First-principles data

At the r²SCAN level, Zn3S2Te [I-4m2] (-0.5% uniaxial strain along [001]) shows a lattice constant a of 4.006 Å, a lattice constant c of 16.66 Å, a density of 4.816 g/cm³, a mean distance to the nearest neighbour of 2.404 Å, a shortest distance from Te to its first shell of neighbours of 2.588 Å and a longest distance from Te to its first shell of neighbours of 2.588 Å.
According to r²SCAN, TiTaCo2Ge2 [P4mm] (remark: without LO-TO splitting) has a highest zone-center phonon frequency of 321 cm-1.
According to TASK, Ag (under uniaxial strain of -1% in the [110] direction) has a density of states within about 0.2 eV of the Fermi level of 0.241 states/eV per atom, a mean Fermi velocity of 15.75 10⁵ m/s, a Drude plasma energy (mean over directions) of 9.688 eV and a resistivity times mean free path, ρλ (mean over directions) of 8.487 10⁻¹⁶ Ω m². When unstrained Ag (Fm-3m) is measured, the plasma energy is 9.2 eV (Drude fit with constant interband permittivity).
At the r²SCAN level, sodium yttrium tungsten oxide (NaYW2O8) [I-4] (lattice fixed to that of NaBiW2O8) (remark: without LO-TO splitting) shows a highest zone-center phonon frequency of 915 cm-1.
According to PET-OMat-S (machine-learned potential), Mn3VGe2C2 [P3m1] has a bulk modulus of 164 GPa.
At the SevenNet-0+D3(BJ) (machine-learned potential) level, BiSbSTeSe [Cm] shows a formation energy of -0.31 eV/atom.
According to GAM, Ga3AsSb2 [P3m1] (at 2 GPa) has a density of states within about 0.2 eV of the Fermi level of 0.036 states/eV per atom.
According to v2-sregTM, zirconium niobium rhenium sulfide (ZrNb2ReS8) [P3m1] ((0001) biaxial strain, ε = +1.6%) (remark: doubtful: the cells may be in different spin or electronic states, so their differences needn't come from the stated change) has a net magnetic moment of 0.01 μB/atom.
At the HSE06 level, potassium thallium copper bromide (KTlCu2Br4) [I222] shows a computed band gap of 3.79 eV.
According to r²SCAN, intermetallic LaZn2GaAl [Imm2] has a formation energy of -0.54 eV/atom.
According to r²SCAN, Pd9Mg2Cd [P-3m1] has a formation energy of -0.41 eV/atom.
According to r²SCAN+D4, In7As4Sb3 [R3m] (remark: doubtful: it includes the strain energy of another functional's geometry) has a formation energy of -0.28 eV/atom.
According to HSE06, cubic Ca2Si has a formation energy of -0.48 eV/atom. When Ca2Si (Pnma) is measured, the formation enthalpy is -168 kJ/mol (powder, 298 K, Knudsen effusion mass spectrometry and microbalance).
According to PET-OMAD-S+D3(BJ) (machine-learned potential), magnesium lanthanum tin oxide (MgLa2SnO6) [R-3] (remark: without LO-TO splitting) has a highest zone-center phonon frequency of 653 cm-1. As measured, MgLa2SnO6 (P21/c) has a highest zone-centre phonon of 668.6 cm⁻¹ (powder, Raman).
At the PET-OMAD-S (machine-learned potential) level, intermetallic ScCu4In [F-43m] (remark: without LO-TO splitting) shows a highest zone-center phonon frequency of 300 cm-1.
At the r²SCAN level, calcium indium oxide (CaIn2O4) [Cmcm] shows a static dielectric constant of 18.0.